Simulation summary

According to r²SCAN-L, Lu (P63/mmc) has a density of states within about 0.4 eV of the Fermi level of 1.524 states/eV per atom.

According to PBEsol, YLuNi4Sb2 (P-3m1) (2 + 2 superlattice) has a density of states within about 0.4 eV of the Fermi level of 0.622 states/eV per atom.

At the PBEsol level, GdYIn2Al4 (P4/mmm) (2:2 superlattice) shows a density of states within about 0.4 eV of the Fermi level of 0.414 states/eV per atom, a spin polarisation near the Fermi level of -13.95 % and a largest spin moment on one atom of 7.011 μB.

According to LDA, Y3PSbAs (Pmmn) (2:2 superlattice) (remark: doubtful: the k-mesh, or the interpolation on it, may be too coarse) has a density of states within about 0.4 eV of the Fermi level of 0.141 states/eV per atom.

According to PBEsol, Fe2Pt2NiAuCu2 (P-4m2) (1:1 superlattice) has a density of states within about 0.4 eV of the Fermi level of 0.650 states/eV per atom, a spin polarisation near the Fermi level of -56.75 % and a largest spin moment on one atom of 3.025 μB.

According to PBEsol, ordered SrAl0.5In0.5Bi2 (Pmma) (2:2 superlattice) (remark: doubtful: the k-mesh, or the interpolation on it, may be too coarse) has a density of states within about 0.4 eV of the Fermi level of 0.462 states/eV per atom.

According to r²SCAN+rVV10, TaNb2WGa2 (P4mm) (1:1 superlattice) has a density of states within about 0.4 eV of the Fermi level of 0.617 states/eV per atom.

At the SCAN level, W6SnPb (Pm-3) (1:1 superlattice) shows a density of states within about 0.4 eV of the Fermi level of 0.510 states/eV per atom.

At the LDA level, SmSc2Pd3 (P4/mmm) shows a density of states within about 0.4 eV of the Fermi level of 1.944 states/eV per atom, a spin polarisation near the Fermi level of 69.45 % and a largest spin moment on one atom of 5.612 μB.

According to LDA, BaPdRuSi2 (I-4m2) has a density of states within about 0.4 eV of the Fermi level of 0.373 states/eV per atom.

According to rev-vdW-DF2, ZrSeTe (P-3m1) has a density of states within about 0.4 eV of the Fermi level of 0.290 states/eV per atom.

At the HSE06 level, Mo2NiPt (Pmm2) (1 + 1 superlattice) shows a density of states within about 0.4 eV of the Fermi level of 0.511 states/eV per atom.

According to r2SCAN, Ru2BiSb (Pmc21) (1:1 superlattice) has a density of states within about 0.4 eV of the Fermi level of 0.844 states/eV per atom.

According to PBEsol, MoAsP (Pca21) (2:2 superlattice) has a density of states within about 0.4 eV of the Fermi level of 0.246 states/eV per atom.

According to revTPSS, NbGa (I41/amd) has a density of states within about 0.4 eV of the Fermi level of 0.345 states/eV per atom.

According to LDA, ordered Cu2Sn0.5Ge0.5STe2 (Pmn21) (2:2 superlattice) has a density of states within about 0.4 eV of the Fermi level of 0.309 states/eV per atom.

At the r2SCAN level, Ba2RuNbO6 (Fm-3m) shows a density of states within about 0.4 eV of the Fermi level of 0.269 states/eV per atom, a spin polarisation near the Fermi level of -86.92 % and a largest spin moment on one atom of 0.788 μB.

According to v2-sregTM, ScAgCuIn (F-43m) has a density of states within about 0.4 eV of the Fermi level of 0.384 states/eV per atom.

According to PBEsol+D3, ordered ZnPbP0.5Sb0.5Bi (P1) has a density of states within about 0.4 eV of the Fermi level of 0.234 states/eV per atom.

At the LDA level, Li2AuSb (F-43m) shows a density of states within about 0.4 eV of the Fermi level of 0.103 states/eV per atom.

At the HSE06+D3(BJ) level, NbSeS (P3m1) (1:1 superlattice) shows a density of states within about 0.4 eV of the Fermi level of 0.444 states/eV per atom.

At the MS1 level, Fe2ZnSi (P4/mmm) shows a density of states within about 0.4 eV of the Fermi level of 0.783 states/eV per atom, a spin polarisation near the Fermi level of -54.57 % and a largest spin moment on one atom of 0.555 μB.

At the PBEsol level, V2RuPt (Pmmm) (1:1 superlattice) shows a density of states within about 0.4 eV of the Fermi level of 1.162 states/eV per atom, a shear modulus (Hill average) of 80.87 GPa, a Young's modulus (Hill average) of 220.4 GPa, a Poisson's ratio (Hill average) of 0.362, a longitudinal speed of sound in a polycrystal of 5.538 km/s and a transverse speed of sound in a polycrystal of 2.572 km/s.

According to r2SCAN, AgAu (P4/mmm) (3 + 3 superlattice) has a density of states within about 0.4 eV of the Fermi level of 0.271 states/eV per atom.

At the rSCAN level, NbWIr6 (P-3m1) (2:2 superlattice) shows a density of states within about 0.4 eV of the Fermi level of 0.474 states/eV per atom.

According to vdW-DF-cx, VPdPt (Pmmm) (1 + 1 superlattice) has a density of states within about 0.4 eV of the Fermi level of 0.782 states/eV per atom.

According to r²SCAN+rVV10, VWNi8 (Pmmm) (1:1 superlattice) (remark: doubtful: the average over energy may be far from the value at the Fermi level itself, and can even change the other way) has a density of states within about 0.4 eV of the Fermi level of 1.357 states/eV per atom.

According to HISS+SOC, La2CoPdGe4Si2 (P4mm) (1:1 superlattice) has a density of states within about 0.4 eV of the Fermi level of 0.264 states/eV per atom.

At the PBEsol level, Cu5Au5Sn2 (P2) (1:1 superlattice) shows a density of states within about 0.4 eV of the Fermi level of 0.291 states/eV per atom.

According to HSE06, Mo (molybdenum) (Im-3m) has a density of states within about 0.4 eV of the Fermi level of 0.472 states/eV per atom, a shear modulus (Hill average) of 143.9 GPa, a Young's modulus (Hill average) of 370.1 GPa, an elastic constant C11 of 539.7 GPa, an elastic constant C12 of 162.1 GPa and an elastic constant C44 of 119.9 GPa. Experiment gives it a shear modulus of 117 GPa (297 K), a Young's modulus of 317 GPa (bcc, 293 K), a C11 of 465 GPa (body-centered cubic, quoted earlier experiment), a C12 of 161.6 GPa (298 K, ultrasonic pulse superposition) and a C44 of 110 GPa (bcc).

According to HSE03, Mg2CoCd3 (R-3m) has a density of states within about 0.4 eV of the Fermi level of 0.251 states/eV per atom, a spin polarisation near the Fermi level of -10.32 % and a largest spin moment on one atom of 1.973 μB.

At the BEEF-vdW level, CoSeS (Pmn21) shows a density of states within about 0.4 eV of the Fermi level of 0.460 states/eV per atom, a spin polarisation near the Fermi level of 40.92 % and a largest spin moment on one atom of 0.954 μB.